compound, symmetry, method, volume [Å³ per atom], measured
Ca2LaAg2Al7, R-3m, PET-OMAD-S (machine-learned potential), 20, -
triclinic Ag7Cu2, P-1, PBEsol, 16, -
cubic Nb4Ru8LiIn3, Pm-3m, optPBE-vdW, 16, -
Cd5STeSe3, Cm, PBEsol, 23, -
monoclinic Ge2TeSSe2, P2_1, PET-MAD-S 1.6+D3(BJ) (machine-learned potential), 28, -
orthorhombic SrPdAs, Cmcm, HSE06, 24, -
monoclinic In4AlN5, Cm, HSE06, 14, -
monoclinic Ru3Co2Al5, P2/m, r²SCAN, 13, -
tetragonal TiMnSb, P4/nmm, WC, 17, -
hexagonal MoWPt4, P6/mmm, r²SCAN, 15, -
orthorhombic RuCo2Rh3Al6, Pmm2, HSE06, 12, -
MgAgLa4HgSn, Pmmm, r2SCAN+D3(BJ), 29, -
monoclinic Mn2Co8Al5In, P2/m, PBEsol, 12, -
rhombohedral Ba3Au2In7, R-3m, PET-OMat-S (machine-learned potential), 29, -
trigonal Nb5MoN6, P-31m, HSE06, 10, -
orthorhombic WPt5, Cmmm, PET-OMat-S (machine-learned potential), 16, -
orthorhombic Li2H6SO3, Amm2, r2SCAN+D3(BJ), 9, -
monoclinic EuSnF7, P2_1, SevenNet-l3i5 (machine-learned potential), 16, "volume 15.08 Å³/atom (293 K, diffraction)"
C7NH3S, P1, PET-OMat-S+D3(BJ) (machine-learned potential), 11, volume 10.49 Å³/atom (diffraction)
Ni5In3, Cmmm, MACE-MPA-0 (machine-learned potential), 14, -
Fr4HfTe4, Fmm2, PET-MAD-S 1.6 (machine-learned potential), 53, -
monoclinic Al2In4N4SbP, Cm, vdW-DF-cx, 18, -
BeH2, I-42d, r²SCAN, 8, BeH2 (Ibam): volume 8.09 Å³/atom (diffraction)
orthorhombic FeB4, -, PBEsol, 7, volume 7.28 Å³/atom (diffraction)